First-principles data

According to HSE06, CdSiN2 [I-42d] (ε_biax = +2.4% in the (001) plane) has a volume per atom of 11.9 Å^3/atom.
At the mBEEF level, InAu3Ag2 [C2] shows a volume per atom of 17.7 Å^3/atom.
At the PBEsol level, Pt7Mn [I4/mmm] shows a volume per atom of 14.8 Å^3/atom.
According to rev-vdW-DF2, sulfur [C2/m] (under 4 GPa) has a volume per atom of 19.8 Å^3/atom. In experiments on S (Fddd) at ambient pressure, the volume is 25.52 Å³/atom (diffraction).
According to r²SCAN, indium antimonide [Cmcm] has a volume per atom of 28.8 Å^3/atom. Experiment gives InSb (F-43m) a volume of 33.98 Å³/atom (diffraction).
According to HSE06, HfMn2Ga4 [Immm] (remark: doubtful) has a volume per atom of 16.8 Å^3/atom.
At the PBEsol level, red lead [Pbam] (ε_biax = +0.5% in the (001) plane) shows a volume per atom of 16.7 Å^3/atom. In the lab, unstrained Pb3O4 (P42/mbc) shows a volume of 18.20 Å³/atom (293 K, diffraction).
At the PBEsol level, MnCdSSe [Pmm2] (FM state) shows a volume per atom of 24.6 Å^3/atom.
According to PET-MAD-S 1.6 (machine-learned potential), MoCuAl2 [P4/mmm] (+1.2% biaxial strain in the (100) plane) has a volume per atom of 14.0 Å^3/atom.
According to r2SCAN+D3(BJ), SrLi4P2 [Cmmm] has a volume per atom of 18.5 Å^3/atom.
According to r²SCAN, Al4NiPtCu2 [Imma] has a volume per atom of 13.0 Å^3/atom.
At the HSE06 level, chalcopyrite CuBSe2 [I-42d] (at 3 GPa) shows a volume per atom of 16.5 Å^3/atom.
At the rev-vdW-DF2 level, arsenic dioxide [Im-3m] shows a volume per atom of 11.8 Å^3/atom. As measured, AsO2 (Pnma) has a volume of 13.63 Å³/atom (diffraction).
According to r²SCAN, Al2In2P3Sb [R3m] has a volume per atom of 25.0 Å^3/atom.
At the PET-OMat-S (machine-learned potential) level, Al6NiCo5 [Cmmm] shows a volume per atom of 11.7 Å^3/atom.
At the PET-OMat-S (machine-learned potential) level, MnTaC [P-62m] shows a volume per atom of 10.5 Å^3/atom.